monoclinic As₂Te₃ (arsenic telluride) (P2₁/c, monoclinic) | G0W0 with spin-orbit coupling | calculated band gap: 1.5 eV [measured: band gap 1.0 eV]
rhombohedral Rb₂Br₃ClF₂ (R3m, rhombohedral) | HSE06 | calculated band gap: 3.2 eV
tetragonal In₄KCl₅ (I4̄, tetragonal) | HSE06 | calculated band gap: 2.7 eV
orthorhombic AlZnLa (Imma, orthorhombic) | r2SCAN+rVV10 | calculated band gap: 0.0 eV
trigonal SnK₂As₂S₆ (P3̄, trigonal) | r2SCAN | calculated band gap: 1.3 eV [measured: band gap 1.89 eV (powder, diffuse reflectance)]
monoclinic VCaNaO₄ (P2₁, monoclinic), NSP calculation | r2SCAN | calculated band gap: 4.3 eV
orthorhombic InCs₂Cl₄ (Cmmm, orthorhombic) | r2SCAN+rVV10 | calculated band gap: 1.2 eV
orthorhombic TlNaSe (Pnma, orthorhombic) | r2SCAN | calculated band gap: 1.0 eV
SrMg5P4 (P-3m1) | HSE06 | calculated band gap: 1.9 eV
Ruddlesden–Popper Zr₂Ba₃O₇ | r2SCAN | calculated band gap: 3.7 eV
tetragonal OsK₂O₂Cl₄ (I4/mmm, tetragonal) | rev-vdW-DF2 | calculated band gap: 1.6 eV
cubic PdMgBa₂H₆ (Fm3̄m, cubic) | HSE06 | calculated band gap: 0.2 eV
orthorhombic Al₂Re₃MoB₄ (Amm2, orthorhombic) | HSE06 | calculated band gap: 0.0 eV
hexagonal Pb₂BaP₂ (P6₃/mmc, hexagonal) | r2SCAN+rVV10 | calculated band gap: 0.3 eV
rhombohedral MgSb₂Te₄ (R3̄m, rhombohedral) | HSE06 | calculated band gap: 0.9 eV
monoclinic NbSCl₂ (C2, monoclinic) | HSE06 | calculated band gap: 1.6 eV
tetragonal SnCs₂Cl₄ (I4/mmm, tetragonal) | HSE06 | calculated band gap: 2.0 eV
monoclinic MoBiK₅O₄ (P2₁, monoclinic) | r2SCAN | calculated band gap: 1.1 eV
trigonal Na₃AlF₆ (sodium hexafluoroaluminate) (P3̄1c, trigonal) | HSE06 | calculated band gap: 9.2 eV
trigonal Cd₂BaAs₂ (P3̄m1, trigonal) | r2SCAN+rVV10 | calculated band gap: 0.5 eV [measured: Cd2BaAs2 (CaAl2Si2-type trigonal, P-3m1): band gap 0.4 eV (ceramic, four-probe electrical resistivity versus temperature)]
orthorhombic PdLi₂H₄ (Cmce, orthorhombic) | G0W0 with spin-orbit coupling | calculated band gap: 2.1 eV
monoclinic Li₃Ge₄Br₁₁ (C2/m, monoclinic) | HSE06 | calculated band gap: 3.3 eV
rhombohedral Lu₂(CN₂)₃ (lutetium carbodiimide) (R32, rhombohedral) | HSE06 | calculated band gap: 4.9 eV
rhombohedral Ru₂NbTi (R3̄m, rhombohedral) | PBEsol | calculated band gap: 0.0 eV